DFT results

1. orthorhombic V$_2$MoO$_8$ [Cmm2], -1% strain applied along the [001] axis: r2SCAN unit cell dimension a 3.646 Å, unit-cell edge length b 19.17 Å, unit-cell parameter c 4.103 Å, volumetric mass density 3.774 g/cc, mean nearest-neighbour distance 1.720 Å, minimum distance from V to its nearest neighbors 1.581 Å [lab value: V2MoO8 (Cmm2): a = 3.62, b = 19.4, c = 4.13 Å (diffraction, on the paper's own axes)]
2. LiNbO3-type MgTiO3 [R3c]: PBEsol elastic constant C$_{13}$ 97.77 GPa, elastic constant C$_{33}$ 265.2 GPa, elastic constant C$_{44}$ 73.33 GPa, Poisson's ratio ν$_H$ in the Hill approximation 0.289, longitudinal sound velocity v$_l$ (polycrystalline) 8.487 km/s, polycrystalline transverse sound velocity 4.626 km/s [lab value: MgTiO3 (ilmenite structure, R-3): longitudinal speed of sound = 8.38 km/s (polycrystal), transverse speed of sound = 4.49 km/s (polycrystal)]
3. monoclinic Ca$_2$SnGeSe$_4$ [P2/m], -1.5% isotropic strain within the (001) plane: LDA energy relative to the unstrained structure 3.023 meV/atom, half-trace of the in-plane stress tensor (compression negative) -1.349 GPa
4. monoclinic PbCd$_2$ZnSe$_4$ [Pm], +2.4% isotropic strain within the (001) plane: BEEF-vdW atomic volume 32 Å^3/atom
5. CdSiP$_2$ chalcopyrite, under an applied pressure of 2 GPa: GW (G0W0@HSE06) theoretical lowest direct bandgap 1.999 eV [lab value: CdSiP2 (chalcopyrite, I-42d) at ambient pressure: smallest direct gap = 2.75 eV (300 K, A, B, C transitions unresolved, electroreflectance)]
6. tetragonal HfZrIn [P4/nmm], -3.6% isotropic strain within the (110) plane: HSE06 N(E) within ~0.2 eV of E$_F$ 0.557 states/eV per atom, energy relative to the unstrained structure 47.16 meV/atom, half-trace of the in-plane stress tensor (compression negative) -9.855 GPa
7. tetragonal BaLa$_2$ZnTe$_5$ [I4/mcm]: B3LYP theoretical VBM–CBM gap 1.3 eV
8. orthorhombic YGe$_3$ [Cmcm], +2.4% isotropic strain within the (010) plane: rev-vdW-DF2 atomic volume 22 Å^3/atom
9. trigonal In$_2$ZrF$_6$ [P$\bar{3}$m1], -1.2% isotropic strain within the (0001) plane: rVV10 (remark: without LO-TO splitting) top zone-centre optical mode 548 cm-1
10. orthorhombic MoAgNi$_2$ [Pmm2], lattice fixed to that of MoRuNi$_2$: r2SCAN N(E) within ~0.2 eV of E$_F$ 1.081 states/eV per atom, mean carrier speed at the Fermi energy 2.349 10⁵ m/s, direction-averaged ω$_p$ 4.285 eV, ρ × λ (directional average) 8.566 10⁻¹⁶ Ω m²
11. orthorhombic BaMoO$_4$ [Cmcm]: PBEsol elastic-constant Debye temperature T$_D$ 221.2 K [lab value: BaMoO4 (I41/a): Debye temperature = 295 K (calorimetric, relaxation calorimetry at very low temperatures)]
12. chalcopyrite MgSnAs$_2$: HSE06 E$_f$ -0.4 eV per atom
13. rhombohedral GaAlAs$_2$ [R3m]: r2SCAN theoretical lowest direct bandgap 1.478 eV
14. trigonal BaCoAsO$_6$ [P312]: r2SCAN min. optical phonon freq. at Γ (imag. as negative) 93.64 cm-1
15. orthorhombic AuMg$_3$Zn$_2$ [Amm2]: HSE06 E$_f$ -0.2 eV per atom
16. PbCd3Se3Te [Pmm2], +3% biaxial strain in the (010) plane, other dimensions held: r2SCAN mean nearest-neighbour distance 2.765 Å, minimum distance from Se to its nearest neighbors 2.695 Å, longest center-to-vertex distance in the Se coordination polyhedron 3.038 Å
17. rhombohedral Al$_4$PAs$_2$Sb [R3m]: MS0 atomic volume 24 Å^3/atom
18. alpha-Mg$_2$C$_3$, -3.6% isotropic strain within the (001) plane: PBEsol energy relative to the unstrained structure 19.27 meV/atom, half-trace of the in-plane stress tensor (compression negative) -6.611 GPa
19. SC16 GaAs: PBEsol min. optical phonon freq. at Γ (imag. as negative) 60.69 cm-1
20. GaAl4As3N2 [R3m]: PBEsol atomic volume 18 Å^3/atom
21. monoclinic MoAs$_2$ [C2/m], -0.8% isotropic strain within the (001) plane: PET-MAD-S 1.6 (machine-learned potential) atomic volume 17 Å^3/atom [lab value: unstrained MoAs2 (C2): volume = 16.77 Å³/atom (diffraction)]
22. Mg2ZnCdTe4 [Pm]: r2SCAN ⟨ε$_∞$⟩ 6.108, n$_{avg}$ (long-wavelength limit, mean over directions) 2.471
23. rhombohedral InAl$_4$P$_3$As$_2$ [R3m]: PBEsol E$_f$ -0.4 eV per atom
24. tetragonal MnAl$_2$ [P4/mmm]: v2-sregTM N(E) within ~0.2 eV of E$_F$ 0.464 states/eV per atom, mean carrier speed at the Fermi energy 4.602 10⁵ m/s, spin polarization near the Fermi level -22.77 %, largest local spin magnetic moment μ$_{spin}$ 1.778 Bohr magnetons